- zinc-blende ScN in F-43m: GGA-PBE incompressibility 140 GPa [experiment: ScN (Fm-3m): bulk modulus = 221 GPa (powder, synchrotron XRD in a diamond anvil cell to 53.9 GPa)]
- Pt7PdGeSi7 in Pm, uniaxial strain ∥ [001]: -0.75%: SevenNet-0 (machine-learned potential) strain energy per atom 0.223 meV atom⁻¹, uniaxial stress (+ tensile, − compressive) -0.566 GPa
- SrSnHf2O6 in P4/mmm: GGA-PBE calculated Eg^dir 2.978 eV
- RuCoNi2Si8 in P4mm, +0.5% equibiaxial strain in (001): GGA-PBE unit cell dimension a 3.855 Å, unit-cell edge length c 11.05 Å, calculated density 5.077 g/cm³, mean nearest-neighbor separation 2.343 Å, shortest bond length from Si to its first coordination sphere 2.300 Å, d_max from Si to its first coordination shell 3.030 Å
- Ni3HgC in Pm-3m: GGA-PBE heat of formation 0.09 eV/atom
- L10 NiFe, uniaxial strain ∥ [001]: -0.75%: CHGNet 0.3.0 (machine-learned potential) lowest optical phonon frequency at Γ (imaginary shown as negative) 121.3 cm⁻¹
- CaCuP in P63/mmc, +1% biaxial strain in the (0001) plane: r²SCAN (0001) out-of-plane strain -0.698 %
- ScV2SbO6 in R3: PBE+U magnetization M 0.00 μB/atom
- ZrSnS4, 2D sheet: GGA-PBE conduction band minimum below the vacuum level 6.30 eV
- Zr3Si3N8 in P-6: GGA-PBEsol calculated density 4.122 g/cm³, mean nearest-neighbor separation 1.833 Å, unit cell dimension a 8.336 Å, unit-cell edge length c 3.146 Å, average distance from the Zr site to its 4 nearest neighbors 2.036 Å
- cubic CsCdCl3 in Pm-3m: GGA-PBE calculated Eg^dir 2.443 eV [experiment: CsCdCl3 (P63/mmc): optical gap = 4.75 eV (optical absorption)]
- NaBiS2 in R-3m, ε_biax = +2.25% in the (0001) plane, all other strains zero: DFT-LDA strain energy per atom 8.893 meV atom⁻¹, average in-plane stress (σxx + σyy)/2 (tensile > 0) 2.616 GPa
- cinnabar-type HgO, +0.75% equibiaxial strain in (0001): MACE-MPA-0+D3(BJ) (machine-learned potential) lowest optical phonon frequency at Γ (imaginary shown as negative) 43.38 cm⁻¹
- CdCoSeTe in Cm, using the CdMnSeTe cell parameters: GGA-PBEsol density of states within about 0.4 eV of the Fermi energy 0.656 states/eV per atom, maximum site-projected spin moment 1.944 μ_B
- Cu2O in Pn-3m, +2.4% biaxial strain in the (001) plane: rigid-ion Morse (force field) V/N 12.9 A^3/atom [experiment: unstrained Cu2O (Pn-3m): volume = 12.96 Å³/atom (diffraction)]
- P-AuBr, +1.6% equibiaxial strain in (001): PBE0@PBE calculated Eg 3.24 eV
- NaCrP2O7 in P21: PBE+U maximum site-projected spin moment 2.920 μ_B
- C3Si2 in R3m: GGA-PBEsol heat of formation 0.21 eV/atom
- Al2PAs in P-4m2: RPBE (remark: without LO-TO splitting) top zone-centre optical mode 403 cm⁻¹
- tetragonal BaTiO3 in P4mm, +0.5% uniaxial strain along [001]: GGA-PBE lowest optical phonon frequency at Γ (imaginary shown as negative) -117.0 cm⁻¹, direction-averaged optical dielectric constant 5.867, n_avg (long-wavelength limit, mean over directions) 2.422, birefringence Δn (ne − no) -0.211 [experiment: unstrained BaTiO3 (P4mm): electronic permittivity = 5.4, refractive index = 2.365 (at 546 nm), size of the birefringence = 0.07 (single crystal)]
- Cs2SeBrF6 in Fm-3m: PET-MAD-S 1.6 (machine-learned potential) V/N 22.6 A^3/atom
- Si in Ia-3, +2% equibiaxial strain in (001): RPBE (remark: without LO-TO splitting) top zone-centre optical mode 423 cm⁻¹ [experiment: unstrained Si (Fd-3m): highest zone-centre phonon = 523 cm⁻¹ (298 K, Raman scattering)]
- ilmenite-type MnNiO3 in R-3: r²SCAN+rVV10 incompressibility 221 GPa
- HfW4NbC6 in P3m1, using the HfTa4NbC6 cell parameters: GGA-PBEsol mean nearest-neighbor separation 2.212 Å, average distance from the W site to its 6 nearest neighbors 2.213 Å
- Tl2ClI, sheet: rSCAN (remark: doubtful) conduction band minimum below the vacuum level 2.61 eV
- bcc Fe, uniaxial strain ∥ [110]: +1.5%: SCAN magnetization M 2.54 μB/atom [experiment: unstrained Fe (Im-3m): saturation moment per atom = 2.22 μB (bulk)]
- spinel CoRh2O4, at a pressure of 6 GPa: RPBE+U magnetization M 0.43 μB/atom
- CdZnSe2 in R3m: GGA-PBEsol (remark: without LO-TO splitting) top zone-centre optical mode 211 cm⁻¹
- Sr2La2V4O11 in P1: r²SCAN magnetization M 0.00 μB/atom
- TiVO4 in P-421m, +1% equibiaxial strain in (001): GGA-PBE V/N 10.5 A^3/atom
- LiFeS2O8 in C2/m, +0.75% equibiaxial strain in (100): SevenNet-l3i5 (machine-learned potential) V/N 12.4 A^3/atom
- Mn3Fe3SnGe in P-6m2, at a pressure of 10 GPa: GGA-PBEsol change in cell volume -4.782 %